DFT results

| formula | space group | system | method | remark | result | observed |
|---|---|---|---|---|---|---|
| orthorhombic Ge3Si3C2 | Pmm2 | uniaxial strain ∥ [001]: -2.4% | HSE06 | - | theoretical smallest direct gap 0.494 eV | - |
| monoclinic C28H18N2O2 | P21/c | pressure: 3 GPa | MN15 | - | theoretical smallest direct gap 2.257 eV | C28H18N2O2 (P21/c): optical gap 1.7 eV (film, UV-vis absorption edge) |
| monoclinic K4LiCuAsBi | Cm | - | LC-ωPBE | - | theoretical smallest direct gap 5.839 eV | - |
| rhombohedral LiN3 | R-3m | shear strain of +3.38% between the [0001] and [1-100] directions | GW (G₀W₀@r2SCAN) | - | theoretical smallest direct gap 7.730 eV | - |
| rhombohedral Sr2PtNiO6 | R-3 | - | HSE06 | - | theoretical smallest direct gap 0.899 eV | - |
| spinel CdGa2O4 | - | pressure: 4 GPa | MN12-SX | - | theoretical smallest direct gap 3.685 eV; hole mass (harmonic mean over directions) 1.428 m_e | CdGa2O4 (Fd-3m) at ambient pressure: band gap 3.5 eV (powder, diffuse reflectance) |
| PbZn3Se3Te | Imm2 | - | HSE06 | - | theoretical smallest direct gap 1.765 eV | - |
| monoclinic SrBi2O4 | C2/m | pressure: 3 GPa | HSE06+D3(BJ) | - | theoretical smallest direct gap 3.675 eV | - |
| rhombohedral Cd6S5Te | R3 | pressure: 6 GPa | HSE06 | - | theoretical smallest direct gap 2.136 eV | - |
| hexagonal K4Na2PBi | P-6m2 | keeping the K4Na2AsBi lattice | r²SCAN | - | theoretical smallest direct gap 0.380 eV | - |
| rhombohedral Ge7S6Te | R-3m | - | r²SCAN | doubtful: the gap is so narrow that the bands may be crossed or inverted | theoretical smallest direct gap 0.051 eV | - |
| Y3CuSe6 | P-1 | +1% uniaxial strain along [001] | HSE06 | doubtful | theoretical smallest direct gap 0.527 eV | - |
| CaGe2O5 | P-1 | +1% biaxial strain in the (010) plane | HSE06 | - | theoretical smallest direct gap 4.487 eV; energy relative to the unstrained cell 1.803 meV/atom; mean in-plane stress, positive in tension 2.806 GPa | - |
| monoclinic In2PAs | Pm | +0.5% (100) biaxial strain | HSE06 | - | theoretical smallest direct gap 0.843 eV | - |
| monoclinic Ba4Sr3MgGe4 | Pm | keeping the Ba4Sr3MgSi4 lattice | MGGAC | - | theoretical smallest direct gap 0.559 eV | - |
| SrTaBiO6 | P312 | - | LMBJ | - | theoretical smallest direct gap 3.280 eV | - |